[r2SCAN+rVV10] CaI3In (space group Cmcm, #63): computed smallest direct gap = 3.26 eV
[HSE06] CrFeO3 (space group R3c, #161): computed smallest direct gap = 3.35 eV, mass per unit volume = 5.27 g/cm3, signed distance to the hull of all other phases (positive above) = 9 meV/atom [measured: CrFeO3 (alloy, R-3c): band gap = 1.67 eV (diffuse reflectance at room temperature); CrFeO3 (R-3c): density = 5 g/cm³]
[HSE06] BeGa2Se4 (space group I-4, #82): computed smallest direct gap = 2.87 eV
[HSE06] RbBi2IF6 (space group P-3m1): computed smallest direct gap = 4.09 eV
[r2SCAN+U] LiMgFeF6 (space group P312): computed smallest direct gap = 4.21 eV
[r2SCAN+U] dimolybdenum trioxide (space group Ia-3, #206): computed smallest direct gap = 2.35 eV
[HSE06] trigonal antimony(III) iodide: computed smallest direct gap = 2.58 eV [measured: band gap = 2.3 eV]
[HSE06] AuCs2Ge4Tl (space group Pmmn, #59): computed smallest direct gap = 0.60 eV
[r2SCAN+rVV10] AlCOSc (space group R-3m, #166): computed smallest direct gap = 1.48 eV
[HSE06] Se2Br2 (space group P21/c): computed smallest direct gap = 2.83 eV
[HSE06] AuClCs2 (space group P4/mmm, #123): computed smallest direct gap = 3.14 eV
[r2SCAN] Li4PtO4 (space group C2/m): computed smallest direct gap = 2.40 eV
[HSE06] sodium orthothioborate (space group C2/c, #15): computed smallest direct gap = 3.77 eV
[PBE] VCl2·2H2O (space group C2/m): computed smallest direct gap = 1.43 eV
[HSE06] Mg4P2Te (space group R-3m, #166): computed smallest direct gap = 2.51 eV, mass per unit volume = 3.20 g/cm3, signed distance to the hull of all other phases (positive above) = 42 meV/atom
[HSEsol] barium polonide (space group F-43m, #216): computed smallest direct gap = 3.10 eV, mass per unit volume = 4.68 g/cm3, signed distance to the hull of all other phases (positive above) = 341 meV/atom [measured: BaPo (halite type, Fm-3m): density = 6.3 g/cm³]